K2In2Sb3 (P21/c): calculated and measured properties

Volume. Calculations give 34.67 Å³/atom with r2SCAN+rVV10. In the lab it is 34.58 Å³/atom (diffraction).